With PET-OMat-S (machine-learned potential), we obtain for orthorhombic PdNiGeSi [Pmn21] a ΔHf of -0.38 eV atom⁻¹.

With vdW-DF3-opt1, we obtain for the (110) facet of cubic YAl [Pm-3m] (slab thickness = 5.0 Å) a work function of 3.36 eV.

With LDA+U, we obtain for ScVO4 [C2/c] a computed widest DOS gap near the Fermi level EF of 2.804 eV and a computed E_LUMO − E_HOMO of 2.804 eV. Experimentally, ScVO4 (I41/amd) has an optical gap of 3.49 eV (77 K, lowest band of the luminescence excitation spectrum).

Calculations on a neutral Pd-on-Ca antisite in Ca2Ir3PdGe4 [P-4m2] (30-atom cell) with HSE12s yield a density of states within about 0.4 eV of the Fermi energy of 0.350 states/eV per atom.